Q: What does MACE-MPA-0 (machine-learned potential) give for SrCaMg<sub>2</sub>Co<sub>2</sub>Ga<sub>4</sub> [P4/mmm]?
A: The mean atomic volume is 20.8 A^3/atom.

Task: estimate the SevenNet-l3i5 (machine-learned potential) result for CoNi<sub>2</sub>Ga [P4/mmm].
Answer: mean atomic volume 11.5 A^3/atom

Q: What does r2SCAN give for CdNb<sub>2</sub>O<sub>6</sub> [Amm2]?
A: The mean atomic volume is 19.6 A^3/atom.

Experimentally, Sb2SeTe2 (R-3m) has a volume of 30.32 Å³/atom (302 K, diffraction).
Q: What does PET-OMAD-S+D3(BJ) (machine-learned potential) give for Sb<sub>2</sub>SeTe<sub>2</sub> [C2/m]?
A: The mean atomic volume is 28.1 A^3/atom.